formula; space group; case; functional; average volume per atom [Å3/atom]; expt.
LuSc2WRu4; P4/mmm; -; r²SCAN; 16; -
TlAg15Mg8Ge8Se32; P2; -; HSEsol; 25; -
Li2(NH3)2AsH; P1; -; vdW-DF3-opt2; 10; -
NaLi3WO5; P-1; -; r²SCAN; 10; -
CsTi2TaS6; P6_3/mcm; -; r²SCAN; 27; -
Al3BN4; I-42m; -; r²SCAN; 9; -
Ca3CdZnAs2S2; R3m; -; r²SCAN+rVV10; 23; -
AlSi3C3N; Pmn21; -; r²SCAN; 10; -
CdIn3GeN5; C222_1; -; r²SCAN; 15; -
ThPa2Te9; P2_1/c; -; optB86b-vdW; 34; -
K3TaO4; Pnma; -; r²SCAN; 18; -
Nb5P4; I4/m; -; r²SCAN; 18; -
Rb3NbTeS3; F-43m; -; r²SCAN+rVV10; 34; -
sodium tetrasilicate; P-1; -; r²SCAN+rVV10; 14; -
ordered Sc0.25Al0.75N; Cmmm; -; r²SCAN; 9; -
Cs2GeAs2; Ibam; -; r²SCAN; 37; -
Ta3S; P4/nmm; spin polarisation off; r²SCAN+rVV10; 17; -
Zn4N2BrCl; I-42m; -; r²SCAN; 17; -
NaCl-type zirconium monophosphide; -; -; r²SCAN+rVV10; 18; volume 18.30 Å³/atom (diffraction)
Mn2Fe2Rh5Hg3; P4/mmm; -; r²SCAN; 17; -
BaYAuTe3; Cmcm; -; r²SCAN+rVV10; 32; -
Zr2Ni3Pd6Sn; P6_3/mmc; -; r²SCAN; 15; -
La3BSb; Pm-3m; -; r²SCAN; 30; -
YAlS3; C2/c; -; r²SCAN+rVV10; 22; -
Sr4O3; Pm-3m; -; r²SCAN+rVV10; 20; -
Ba4OSe3; Pmmn; -; HSE; 33; -
Tl2Si2O7; C2/m; -; HSE; 13; -
KLiY2Ge2S6; P2_1/m; -; r²SCAN+rVV10; 24; -
KSc21Te32; P2/m; -; r²SCAN+rVV10; 31; -
Cu2ZnSiTeSe3; Cm; -; r²SCAN; 22; -
Ca8Ni15SiO24(O2)8; Cm; -; r²SCAN+U; 13; -
Mg8Hg4Ti8O11; P-3m1; -; r²SCAN; 12; -